Simulation summary

compound, space group, system, theory, result, measured
Ir2Sn3, No. 164, -, G₀W₀@r2SCAN, τ_e at 2 eV (G₀W₀) 8.8 fs; λ_IMFP of electrons at an energy of 2 eV (G0W0) 7.2 nm; λ_IMFP of electrons at an energy of 5 eV (G0W0) 2.3 nm; G0W0 quasiparticle lifetime of holes 2 eV below the Fermi level 14.1 fs; G0W0 hole inelastic mean free path at 2 eV 5.0 nm, -
Pt2SnO6, P21/c, -, HSE06 hybrid DFT, "300 K lattice thermal conductivity (LTC) along a from the Peierls–Boltzmann equation using HSE06 16.52 W/m·K; BTE-calculated LTC along the b axis at 300 K using HSE06 12.05 W/m·K; κ_L,c (300 K, BTE, HSE06) 16.01 W/m·K; phonon MFP at 50% of cumulative κ_L at 300 K from the HSE06 Boltzmann transport equation 66.3 nm; mean lattice contribution to the thermal conductivity at 300 K with all elements monoisotopic (Boltzmann equation, HSE06) 15.02 W/m·K; relative contribution of four-phonon processes to the scattering of heat-carrying modes at 300 K, from the Boltzmann transport equation with HSE06 10.7 %", -
TiSnO3, No. 167, -, r2SCAN+rVV10, net magnetization 0.0 μB per atom, -
KBC5, No. 187, -, HSE06 hybrid DFT, calculated energy gap 0.9 eV, -
InGa5N6, No. 26, "temperature: 300, bands: hse06, carriers: holes, doping: 19", r2SCAN's bands fitted to HSE06's (with spin-orbit coupling), band gap used in the calculation (HSE06 with spin-orbit coupling) 2.61 eV, -
Pd4Zn2As, No. 123, (1 1 3) face, r2SCAN meta-GGA, E_vac − E_F 4.7 eV, -
La3Ga2AlCr2O12, No. 122, -, Boltzmann equation in r2SCAN, coherence fraction κ_C/(κ_P + κ_C) at 300 K from r2SCAN BTE calculations 9.30 %; average phonon broadening relative to mode frequency at 300 K from the BTE with the r2SCAN functional 1.22 %, -
Ti3V5Al, No. 44, -, r2SCAN meta-GGA, theoretical density 5.12 g/cm^3; atomisation energy per atom 4.63 eV per atom; N(E_F) 0.858 per eV per atom, -
TlAgGeTe3, No. 124, -, r2SCAN meta-GGA, formation enthalpy -0.2 eV per atom, -
CaSn2S2, P-3m1, -, r2SCAN+rVV10, theoretical density 3.84 g/cm^3; E_compound − E_competing phases 134 meV per atom; atomisation energy per atom 4.13 eV per atom, -
Cs3BiTe3, No. 62, non-spin-polarized, r2SCAN+rVV10, V/N 51 Å³ per atom, -
Ti6PtPb, No. 200, -, PBEsol with the coupling to phonons, Sommerfeld constant γ 51.30 mJ/(mol K²), -
MgIn2GeN4, No. 7, -, r2SCANh, calculated direct band gap 2.07 eV; calculated band gap including spin-orbit coupling 2.07 eV; theoretical density 5.92 g/cm^3; E_compound − E_competing phases 12 meV per atom, -
HfSiO4 (hafnium silicate), No. 181, -, PBE0, V/N 19 Å³ per atom, HfSiO4 (I41/amd): volume = 10.73 Å³/atom (diffraction)
La3Bi2Te3, No. 129, -, r2SCAN+rVV10, theoretical density 7.61 g/cm^3; E_compound − E_competing phases 11 meV per atom; atomisation energy per atom 4.71 eV per atom; N(E_F) 0.30 per eV per atom, -
CsPt9CuSiAs2, No. 38, -, r2SCAN meta-GGA, ρ(300 K) for 8 nm × 8 nm wire from r2SCAN 35.5 μΩ-cm, -
Th3P4-type titanium(IV) nitride, No. 220, -, r2SCAN meta-GGA, V/N 9 Å³ per atom, -
Tl2TiO3, C2/c, -, r2SCAN+U, V/N 18 Å³ per atom, -
HgW2Se4, No. 164, -, HSE06 hybrid DFT, calculated energy gap 0.9 eV, -
NaSc2ZrO2N2, No. 166, -, r2SCAN+rVV10, minimum plasma energy over polarizations 0.31 eV; ratio of the two largest principal plasma energies (smaller/larger) 1; fraction of incident solar radiation absorbed by a flat surface 55 %; visible light transmittance of a film 10 nm thick 53 %; LSPR quality factor −ε′/ε″ (λ = 633 nm) 0.00; R(633 nm) 31 %, -
MoSiSe2S2, P3m1, -, HSE06 hybrid DFT, calculated direct band gap 1.53 eV, -
AgCuO3, No. 9, -, r2SCAN meta-GGA, V/N 11 Å³ per atom, -
Mo2CrB6P12, No. 189, "(0001) face, non-spin-polarized", r2SCAN meta-GGA, E_surf 2.0 J/m2, -
Tl2Sb2O(PO4)2, P-1, -, G0W0 with spin-orbit coupling, calculated energy gap 4.8 eV, -